{"formula": "MnY₄N₅", "sg": "P-1", "xc": "r²SCAN", "volume [Å³/atom]": 14}
{"formula": "Zn₄PF₅", "sg": "Cmcm", "xc": "r2SCAN+rVV10", "volume [Å³/atom]": 14}
{"formula": "Ni2Ti3N3", "sg": "I4/mmm", "xc": "GGA-PBEsol", "volume [Å³/atom]": 10}
{"formula": "CoTeO₄", "sg": "P2₁/c", "xc": "r2SCAN+U", "volume [Å³/atom]": 11}
{"formula": "VHf₃Mg₄N₈", "sg": "R-3m", "xc": "r²SCAN", "volume [Å³/atom]": 11}
{"formula": "Zn₃Ba₃N₄", "sg": "P-1", "xc": "r²SCAN", "volume [Å³/atom]": 23}
{"formula": "Zr5Ge4", "sg": "P41212", "xc": "r²SCAN", "volume [Å³/atom]": 19}
{"formula": "Fe₂Zn₇O₁₀", "sg": "R3m", "xc": "r2SCANh", "volume [Å³/atom]": 11}
{"formula": "CuGe₂O₅", "sg": "C2/m", "xc": "r²SCAN", "volume [Å³/atom]": 10}
{"formula": "Co₄TaGe₄", "sg": "C2/m", "xc": "r²SCAN", "volume [Å³/atom]": 13}
{"formula": "KNiO2", "sg": "P41212", "xc": "HSE", "volume [Å³/atom]": 15}
{"formula": "magnesium selenite", "sg": "P2₁/m", "xc": "r2SCAN+rVV10", "volume [Å³/atom]": 12}
{"formula": "Rh₃F₄", "sg": "P-1", "xc": "r²SCAN", "volume [Å³/atom]": 12}
{"formula": "Sn₃Au₂S₄", "sg": "R-3m", "xc": "r2SCAN+rVV10", "volume [Å³/atom]": 23}
{"formula": "CuTi₂P₃O₁₂", "sg": "Cc", "xc": "r2SCAN+U", "volume [Å³/atom]": 13}
{"formula": "Na2HgSn", "sg": "Cmcm", "xc": "r2SCAN+rVV10", "volume [Å³/atom]": 28}
{"formula": "CuY₃Te₅", "sg": "Cmcm", "xc": "r²SCAN", "volume [Å³/atom]": 33}
{"formula": "Cu₁₈Pd₁₃Ni", "sg": "Fm-3m", "xc": "r²SCAN", "volume [Å³/atom]": 13}
{"formula": "Hf₃O₄", "sg": "Imm2", "xc": "r²SCAN", "volume [Å³/atom]": 13}
{"formula": "WCu₃O₅", "sg": "Pmma", "xc": "r2SCAN+U", "volume [Å³/atom]": 13}
{"formula": "CaMo4Au2", "sg": "P4mm", "xc": "r²SCAN", "volume [Å³/atom]": 18}
{"formula": "NaBO2", "sg": "I-42d", "xc": "r2SCANh", "volume [Å³/atom]": 8, "experimental value": "NaBO2 (R-3c): volume 11.08 Å³/atom (diffraction)"}
{"formula": "FeTe2", "sg": "Pa-3", "xc": "r2SCAN+rVV10", "volume [Å³/atom]": 24, "experimental value": "FeTe2 (Pnnm): volume 21.44 Å³/atom (diffraction)"}
{"formula": "Ba2CrS4", "sg": "Pnma", "xc": "r²SCAN", "volume [Å³/atom]": 27}